DFT results

According to PBE+D3(BJ), rock-salt potassium fluoride (+2% uniaxial strain along [001]) has a min. optical phonon freq. at Γ (imag. as negative) of 152.8 cm⁻¹, an average ε∞ of 1.976, a mean long-wavelength refractive index of 1.406 and a birefringence Δn (ne − no) of -0.004. In the lab, unstrained KF (Fm-3m) shows an electronic permittivity of 1.85. In the lab, unstrained KF (cubic, Fm-3m) shows a refractive index of 1.38 (single crystal, at 300 nm, 298 K). At the PBEsol level, hexagonal indium nitride (+0.75% biaxial strain in the (10-10) plane) shows a min. optical phonon freq. at Γ (imag. as negative) of 82.88 cm⁻¹. According to PBE+D3(BJ), CuIn2PS2 (space group I-4m2, tetragonal) (remark: doubtful: differences from other cells or methods may come from unequal k-meshes, smearings or other settings) has a min. optical phonon freq. at Γ (imag. as negative) of 54.89 cm⁻¹. At the PET-OMat-S (machine-learned potential) level, InAlSb2 (space group R3m, rhombohedral) shows a min. optical phonon freq. at Γ (imag. as negative) of 36.12 cm⁻¹. At the PET-OMat-S (machine-learned potential) level, In2PSb (space group R3m, rhombohedral) shows a min. optical phonon freq. at Γ (imag. as negative) of 26.44 cm⁻¹. At the PBE+U level, LiLaZrTiO6 (space group P2/m, monoclinic) shows a min. optical phonon freq. at Γ (imag. as negative) of -234.3 cm⁻¹. At the PBEsol level, WC-type vanadium nitride shows a min. optical phonon freq. at Γ (imag. as negative) of 576.7 cm⁻¹. At the MACE-MPA-0 (machine-learned potential) level, L10 TiGa (-2.4% uniaxial strain along [001]) shows a min. optical phonon freq. at Γ (imag. as negative) of 173.2 cm⁻¹. According to PET-OMat-S (machine-learned potential), Ca2TiMoO6 (space group I4/m, tetragonal) has a min. optical phonon freq. at Γ (imag. as negative) of -130.8 cm⁻¹. At the SevenNet-0+D3(BJ) (machine-learned potential) level, tetragonal perovskite barium titanate (+2.4% uniaxial strain along [001]) shows a min. optical phonon freq. at Γ (imag. as negative) of 41.38 cm⁻¹. At the GFN1-xTB (tight binding) level, Ga4PAs2Sb (space group P3m1, trigonal) shows a min. optical phonon freq. at Γ (imag. as negative) of 26.64 cm⁻¹. According to MACE-MPA-0 (machine-learned potential), Al2AsSb (space group R3m, rhombohedral) (-0.75% biaxial strain in the (0001) plane) has a min. optical phonon freq. at Γ (imag. as negative) of 60.95 cm⁻¹. At the PET-OMat-S (machine-learned potential) level, MgAlPO5 (space group P21/c) (+1.12% shear strain between [010] and [001]) shows a min. optical phonon freq. at Γ (imag. as negative) of 82.38 cm⁻¹. At the rVV10 level, AlB3N2As2 (space group Pmm2, orthorhombic) shows a min. optical phonon freq. at Γ (imag. as negative) of -207.0 cm⁻¹. According to PBEsol, RbCaInP2 (space group P-4m2, tetragonal) (-1.2% biaxial strain in the (001) plane) has a min. optical phonon freq. at Γ (imag. as negative) of 48.34 cm⁻¹. At the MACE-MPA-0+D3(BJ) (machine-learned potential) level, Zr3S2Se4 (space group C2/m, monoclinic) shows a min. optical phonon freq. at Γ (imag. as negative) of 58.55 cm⁻¹. At the rigid-ion Morse (force field) level, Mg4GeSiO8 (space group I-4, tetragonal) shows a min. optical phonon freq. at Γ (imag. as negative) of 115.8 cm⁻¹. At the PET-OMAD-S (machine-learned potential) level, K2CdSiSe4 (space group I-4) shows a min. optical phonon freq. at Γ (imag. as negative) of 30.21 cm⁻¹. According to PBEsol, K2PdC2 (space group P-3m1) (-1.5% biaxial strain in the (10-10) plane) has a min. optical phonon freq. at Γ (imag. as negative) of 52.12 cm⁻¹. At the PET-OMAD-S (machine-learned potential) level, L10 NiCu (+3% biaxial strain in the (100) plane) shows a min. optical phonon freq. at Γ (imag. as negative) of 171.3 cm⁻¹. According to PET-OMAD-S+D3(BJ) (machine-learned potential), GeSi4C5 (space group R3m, rhombohedral) has a min. optical phonon freq. at Γ (imag. as negative) of 128.9 cm⁻¹. According to PBE+D3(BJ), 2H-copper indium oxide (space group P63/mmc, hexagonal) (-3% biaxial strain in the (0001) plane) has a min. optical phonon freq. at Γ (imag. as negative) of 26.09 cm⁻¹. According to MACE-MPA-0 (machine-learned potential), YAl4N5 (space group C2/m, monoclinic) has a min. optical phonon freq. at Γ (imag. as negative) of 129.5 cm⁻¹. According to MACE-MPA-0 (machine-learned potential), GaAlSb2 (space group P3m1) (+2% biaxial strain in the (11-20) plane, other dimensions held) has a min. optical phonon freq. at Γ (imag. as negative) of 52.31 cm⁻¹. At the PET-OMat-S+D3(BJ) (machine-learned potential) level, ScAsSe2Te (space group R3m, rhombohedral) shows a min. optical phonon freq. at Γ (imag. as negative) of 53.87 cm⁻¹. At the GFN1-xTB (tight binding) level, InGaN2 (space group R-3m, rhombohedral) (at 4 GPa) shows a min. optical phonon freq. at Γ (imag. as negative) of 110.5 cm⁻¹. At the PBEsol level, Sn2SSe (space group P4/mmm, tetragonal) shows a min. optical phonon freq. at Γ (imag. as negative) of -62.35 cm⁻¹. According to PBE, CrSi2 (space group P6422) (+2.4% uniaxial strain along [0001]) has a min. optical phonon freq. at Γ (imag. as negative) of 201.4 cm⁻¹. According to MACE-MPA-0 (machine-learned potential), TlGaPAs (space group Pmm2, orthorhombic) (-1.5% biaxial strain in the (001) plane) has a min. optical phonon freq. at Γ (imag. as negative) of 45.86 cm⁻¹. At the PBE level, K3NaCr2O8 (space group P-3m1) (-3% uniaxial strain along [0001], other dimensions held) shows a min. optical phonon freq. at Γ (imag. as negative) of 28.49 cm⁻¹, an average ε∞ of 2.772, a mean long-wavelength refractive index of 1.665 and a birefringence Δn (ne − no) of 0.018. In the lab, unstrained K3NaCr2O8 (P-3m1) shows a refractive index of 1.736 (at 589 nm, greatest principal value). According to PBEsol, Al2PAs (space group R3m, rhombohedral) (+1.5% biaxial strain in the (11-20) plane) has a min. optical phonon freq. at Γ (imag. as negative) of 88.03 cm⁻¹. According to GFN1-xTB (tight binding), wurtzite indium phosphide has a min. optical phonon freq. at Γ (imag. as negative) of 46.32 cm⁻¹.